Computed values

N2O3Zr3 (space group Cmc21, no. 36), point defect C_{N} (4-fold site), dopant: C, 25% by HSE06@PBE → calculated largest E_g near the Fermi energy 2.173 eV, total spin magnetic moment of the cell 1 Bohr magnetons, largest atomic spin magnetic moment 0.216 Bohr magnetons
ceria (CeO2) (space group Fm-3m, no. 225), neutral point defect Cu_{i}, simulation box of 24 atoms by hybrid DFT (HSE06) → calculated largest E_g near the Fermi energy 2.420 eV, calculated energy gap between occupied and unoccupied states 0.231 eV, total spin magnetic moment of the cell 0.998 Bohr magnetons, largest atomic spin magnetic moment 0.146 Bohr magnetons; vs experiment: undoped CeO2 (fluorite, Fm-3m): band gap 3.23 eV (diffuse reflectance)